DFT-LDA run on BeAlSiO4(OH) (P21/c) finished: static dielectric constant = 6.7 [experiment: static permittivity = 6.64 (a mean over directions, by parallel-plate capacitance, on a single crystal)]
HSE06+D3 run on cubic Cs2AgInCl6 finished: calculated smallest direct band-gap energy E_g,dir = 2.47 eV
BEEF-vdW run on rocksalt HoN finished: V/N = 14.6 Å^3/atom [experiment: volume = 14.44 Å³/atom (diffraction)]
rev-vdW-DF2 run on cubic BAs finished: long-wavelength transverse optical (TO) phonon frequency = 680 cm⁻¹ [experiment: zone-centre TO phonon = 695 cm⁻¹ (zinc blende, Raman scattering)]
BEEF-vdW run on bcc Ta finished: lattice parameter along the a axis = 3.323 Å [experiment: a = 3.31 Å (bcc)]
r2SCANh run on cubic CsPbCl3 (Pm-3m) finished: single-crystal elastic constant C33 = 57.2 GPa, single-crystal elastic constant C44 = 5.5 GPa, single-crystal elastic constant C66 = 5.5 GPa [experiment: C44 = 5.04 GPa (by ultrasound)]
vdW-DF2 run on zincblende AlP finished: G_iso = 50.0 GPa, effective isotropic Young modulus Y = 123 GPa, isotropic Poisson's ratio = 0.228, single-crystal elastic constant C11 = 122 GPa, single-crystal elastic constant C12 = 51.9 GPa, single-crystal elastic constant C13 = 51.9 GPa
RPBE run on Ti3O5(OH)2 (C2/m, monoclinic) finished: V/N = 12.9 Å^3/atom [experiment: volume = 11.31 Å³/atom (300 K, diffraction)]
rVV10 run on Ca4LaO(BO3)3 (Cm) finished: single-crystal elastic constant C33 = 154 GPa, single-crystal elastic constant C44 = 31.5 GPa, single-crystal elastic constant C66 = 46.6 GPa
PBE+D3 run on 1T-ZrSe2 (P-3m1) finished: formation enthalpy = -1.34 eV per atom
PET-OMATPES (a learned potential that was trained on r2SCAN), at its own relaxed structure and not DFT's run on A15 V3Ge finished: formation enthalpy = -0.37 eV per atom [experiment: formation enthalpy = -141.2 kJ/mol (cubic, 298 K)]
BEEF-vdW run on D022 VPt3 (I4/mmm) finished: lattice parameter along the a axis = 3.908 Å, c lattice constant = 7.982 Å [experiment: a = 3.861, c = 7.824 Å (diffraction)]